DFT results

Q: What does WC give for the Nb-Ag compound Nb$_{3}$Ag in Cmmm?
A: The atomic volume is 17.4 Å³/atom.

Task: estimate the LDA result for CuAu-type GaInP$_{2}$.
Answer: atomic volume 22.2 Å³/atom

Q: What does PBEsol give for palladium ditelluride (PdTe$_{2}$) in P$\bar{3}$m1 (+1.2% (0001) biaxial strain)?
A: The atomic volume is 24.1 Å³/atom.
Experimentally, unstrained PdTe2 (P-3m1) has a volume of 23.90 Å³/atom (113 K, diffraction).

Q: What does MACE-MPA-0 (machine-learned potential) give for chalcopyrite-type LiPN$_{2}$ (ε_[100] = -1%, uniaxial)?
A: The atomic volume is 9.5 Å³/atom.
When unstrained LiPN2 (I-42d) is measured, the volume is 9.31 Å³/atom (diffraction).

Q: What does MACE-MPA-0 (machine-learned potential) give for body-centered cubic molybdenum (under 5 GPa)?
A: The atomic volume is 15.4 Å³/atom.
Experimentally, Mo (Im-3m) at ambient pressure has a volume of 15.58 Å³/atom (diffraction).

Task: estimate the PET-OMAD-S (machine-learned potential) result for KInSe$_{2}$ (potassium indium selenide) in I4/mcm.
Answer: atomic volume 27.6 Å³/atom
Experimentally, KInSe2 (C2/c) has a volume of 31.17 Å³/atom (diffraction).

Task: estimate the PBEsol result for the Ba-Au compound BaAu$_{5}$ in P6/mmm.
Answer: atomic volume 21.4 Å³/atom
In experiments on it, the volume is 21.23 Å³/atom (diffraction).

Task: estimate the GFN1-xTB (tight binding) result for B3 beryllium selenide (ε_[111] = -1.5%, uniaxial).
Answer: atomic volume 16.8 Å³/atom

Task: estimate the LAK result for antiperovskite PbSr$_{3}$O.
Answer: atomic volume 28.7 Å³/atom
Experiment gives it a volume of 27.32 Å³/atom (diffraction).

Task: estimate the PET-OMAD-S (machine-learned potential) result for Al3AsSb2 in P3m1 (+1.5% uniaxial strain along [0001]).
Answer: atomic volume 27.2 Å³/atom

Q: What does rev-vdW-DF2 give for PbFI in P4/nmm?
A: The atomic volume is 27.5 Å³/atom.
In experiments on it, the volume is 26.33 Å³/atom (293 K, diffraction).

Q: What does bond-order (force field) give for sphalerite-type cadmium telluride (+0.5% (001) biaxial strain)?
A: The atomic volume is 34.2 Å³/atom.
Experiment gives unstrained CdTe (F-43m) a volume of 34.01 Å³/atom (diffraction).

Task: estimate the PBE result for In$_{3}$N$_{2}$As in P3m1.
Answer: atomic volume 20.3 Å³/atom

Q: What does rSCAN give for rock-salt RbF in Fm-3m?
A: The atomic volume is 22.1 Å³/atom.
Experimentally, it has a volume of 22.43 Å³/atom (diffraction).

Q: What does LDA give for anatase (titania) (under 4.5 GPa)?
A: The atomic volume is 10.8 Å³/atom.
Experimentally, TiO2 (I41/amd) at ambient pressure has a volume of 11.36 Å³/atom (diffraction).

Task: estimate the PBE result for sphalerite zinc(II) selenide.
Answer: atomic volume 23.5 Å³/atom
When ZnSe (F-43m) is measured, the volume is 22.55 Å³/atom (diffraction).

Q: What does PBEsol give for rock-salt lead(II) selenide?
A: The atomic volume is 28.3 Å³/atom.
Experimentally, it has a volume of 28.45 Å³/atom (120 K, diffraction).

Task: estimate the PBE result for kotulskite (PdTe) in P63/mmc.
Answer: atomic volume 22.3 Å³/atom
As measured, it has a volume of 21.17 Å³/atom (diffraction).

Task: estimate the MS2 result for MgZn$_{2}$O$_{3}$ (magnesium zinc oxide) in I4/mmm (ε_[001] = -0.75%, uniaxial).
Answer: atomic volume 9.6 Å³/atom

Q: What does EAM (force field) give for α-tantalum metal?
A: The atomic volume is 18.0 Å³/atom.
Measurements on it find a volume of 18.06 Å³/atom (diffraction).

Task: estimate the PBEsol+D3 result for GaAlP$_{2}$ (gallium aluminum phosphide) in P3m1.
Answer: atomic volume 20.3 Å³/atom

Q: What does PBEsol give for omega-phase titanium?
A: The atomic volume is 16.5 Å³/atom.
Measurements on Ti (P63/mmc) find a volume of 17.64 Å³/atom (diffraction).

Q: What does PBEsol give for B3 aluminum arsenide (ε_[001] = -1%, uniaxial)?
A: The atomic volume is 22.8 Å³/atom.
Experimentally, unstrained AlAs (F-43m) has a volume of 22.67 Å³/atom (diffraction).

Task: estimate the PET-OMAD-S (machine-learned potential) result for rock-salt NbC in Fm-3m.
Answer: atomic volume 11.0 Å³/atom
Experimentally, it has a volume of 11.16 Å³/atom (diffraction).

Q: What does PBE give for rock-salt silver(I) bromide (under 4 GPa)?
A: The atomic volume is 23.0 Å³/atom.
In experiments on AgBr (Fm-3m) at ambient pressure, the volume is 24.07 Å³/atom (diffraction).

Q: What does PET-OMAD-S (machine-learned potential) give for cubic BaCl2 in Fm-3m?
A: The atomic volume is 31.7 Å³/atom.
In experiments on it, the volume is 32.95 Å³/atom (diffraction).

Task: estimate the PET-MAD-S 1.6 (machine-learned potential) result for stishovite (SiO2) in P42/mnm.
Answer: atomic volume 7.8 Å³/atom
In the lab, it shows a volume of 7.75 Å³/atom (diffraction).

Task: estimate the PET-OMAD-S (machine-learned potential) result for BaPb3Se4 in Pm-3m.
Answer: atomic volume 30.3 Å³/atom

Task: estimate the Stillinger-Weber (force field) result for HgCdSeTe in R3m.
Answer: atomic volume 30.7 Å³/atom

Q: What does PET-OMat-S (machine-learned potential) give for ZrWC in P3m1?
A: The atomic volume is 14.5 Å³/atom.

Task: estimate the PBE result for rock-salt lithium fluoride.
Answer: atomic volume 8.4 Å³/atom
When it is measured, the volume is 8.17 Å³/atom (diffraction).

Task: estimate the PBEsol result for antifluorite sodium selenide.
Answer: atomic volume 25.7 Å³/atom
Experimentally, it has a volume of 26.31 Å³/atom (diffraction).